[DFT-PBE] Cu1 Ir1 Mo2 (space group Pmm2): atomic volume = 14 Å3/atom
[BLYP+D3(BJ)] defect chalcopyrite CdGa2S4 (space group I-4): effective mass of electrons = 0.22 m0 [measured: electron mass 0.21 m_e (single crystal, along c, 10 K, analysis of measured exciton spectra)]
[DFT-PBE] C1 N2 Nb2 Zr1 (space group P3m1): DOS near E_F (about ±0.2 eV) = 0.436 states/eV per atom
[DFT (LDA)] NbRe2 (space group P-3m1): atomic volume = 15 Å3/atom